Computed values

## AsNiV (space group P-62m)
PBEsol results
formation energy per atom: -0.45 eV/atom

## Nb2Si6W (space group C222)
PET-OMat-S (machine-learned potential) results
formation energy per atom: -0.45 eV/atom

## N8SiZr5 (space group R-3m)
HSE06 results
formation energy per atom: -1.36 eV/atom

## BaGeNiSn2 (space group I4mm)
WC results
formation energy per atom: -0.54 eV/atom

## HfScZr2 (space group Cmmm)
PBEsol results
formation energy per atom: 0.03 eV/atom

## TaWZr8 (space group P-1)
r2SCAN results
formation energy per atom: 0.10 eV/atom

## ZrIrP (space group P-62m)
r2SCAN results
formation energy per atom: -1.19 eV/atom

## GaN (space group P63/mmc)
MACE-MPA-0 (machine-learned potential) results
formation energy per atom: 0.02 eV/atom
measured: GaN (P63mc): formation enthalpy -130 kJ/mol (a quantity whose measured values have been debated)

## NbNiSi (space group I4/mmm)
LDA results
remark: doubtful: it includes the strain energy of another functional's geometry
formation energy per atom: -0.74 eV/atom

## AgMoPt (space group I4mm)
HSE06 results
remark: doubtful: it includes the strain energy of another functional's geometry
formation energy per atom: 0.09 eV/atom

## Ta2W5 (space group I4/mmm)
LAK results
remark: doubtful: it includes the strain energy of another functional's geometry
formation energy per atom: -0.05 eV/atom

## Mo6NbTaTi4 (space group Cm)
r2SCAN results
formation energy per atom: -0.13 eV/atom

## HO3ScSr2 (space group I4mm)
MACE-MPA-0 (machine-learned potential) results
formation energy per atom: -2.67 eV/atom

## IrAgSn4 (space group P4/mmm)
LDA results
remark: doubtful: it includes the strain energy of another functional's geometry
formation energy per atom: -0.12 eV/atom

## Ni4PdW (space group F-43m)
PET-OMat-S (machine-learned potential) results
formation energy per atom: -0.07 eV/atom

## O6PdPt2Rh3 (space group C2/m)
MACE-MPA-0 (machine-learned potential) results
formation energy per atom: -0.60 eV/atom

## PSbSnSr2 (space group P2_1/m)
rMS-RPBEl results
remark: doubtful: it includes the strain energy of another functional's geometry
formation energy per atom: -0.79 eV/atom

## AlAsIn4P4 (space group R3m)
SOGGA results
formation energy per atom: -0.20 eV/atom

## CScSeY (space group P-6m2)
PBEsol results
formation energy per atom: -1.20 eV/atom

## Al4In2N3Sb3 (space group P3m1)
r2SCAN-L results
formation energy per atom: -0.07 eV/atom

## PdAl (space group P213)
rSCAN results
remark: doubtful: it includes the strain energy of another functional's geometry
formation energy per atom: -0.94 eV/atom
measured: PdAl (phase not stated): formation enthalpy -185 kJ/mol

## LiSi2Sb3 (space group Imm2)
HSE06 results
formation energy per atom: 0.01 eV/atom

## CoHfMnRh (space group F-43m)
PBEsol results
formation energy per atom: -0.35 eV/atom

## PbS2Se2Ti (space group P3m1)
r2SCAN+rVV10 results
formation energy per atom: -0.73 eV/atom

## CaZn2Ga2N4 (space group Cm)
r2SCAN results
formation energy per atom: -0.49 eV/atom

## Au4Sn (space group I4/m)
r2SCAN results
formation energy per atom: 0.00 eV/atom

## BiCu2LaO2Te2 (space group P4mm)
SevenNet-l3i5 (machine-learned potential) results
formation energy per atom: -1.23 eV/atom

## BiInS3 (space group R-3)
MACE-MPA-0 (machine-learned potential) results
formation energy per atom: -0.42 eV/atom

## Bi2MgNi2Y (space group P-3m1)
HSE06 results
formation energy per atom: -0.45 eV/atom

## F6MoRb (space group R-3)
PBEsol results
formation energy per atom: -2.68 eV/atom
measured: formation enthalpy -2099 kJ/mol (298 K, alkaline hypochlorite hydrolysis calorimetry)

## GeO4V (space group I-4)
r2SCAN results
formation energy per atom: -2.07 eV/atom

## GeSe2Sr (space group Cm)
r2SCAN results
formation energy per atom: -1.25 eV/atom